Computed values

crystal & space group & method & volume per atom [Å³ per atom] & lab value \\
\hline
Sc₆As₅P & C2/m & r2SCAN meta-GGA & 20.2 & - \\
Pd4AuTe & Cmmm & r2SCAN meta-GGA & 16.6 & - \\
NiTeO₃ (nickel tellurite) & Pnma & r²SCAN+U & 11.7 & - \\
C₁₀H₈CoN₂O₆V₂ & P-1 & r²SCAN+rVV10 & 11.0 & - \\
NpOSe & P4/nmm & r2SCAN meta-GGA & 17.7 & volume 17.31 Å³/atom (100 K, diffraction) \\
Pd(NO3)2·2H2O & P21/c & r²SCAN+rVV10 & 9.7 & - \\
Sr₃Y₃ScSe₈ & R-3m & r²SCAN+rVV10 & 27.5 & - \\
Tl₄CePu₃O₁₂ & C2/m & r²SCAN+U & 16.1 & - \\
Sc₃RhAl₃Sn₂ & P-62m & r2SCAN meta-GGA & 19.4 & - \\
CoTa₈Se₈ & Pnma & r2SCAN meta-GGA & 19.7 & - \\
Ag₂Cr₃TaS₈ & Pm & r2SCAN meta-GGA & 19.9 & - \\
K₂PaOs₃O₁₂ & R-3m & r2SCAN meta-GGA & 15.5 & - \\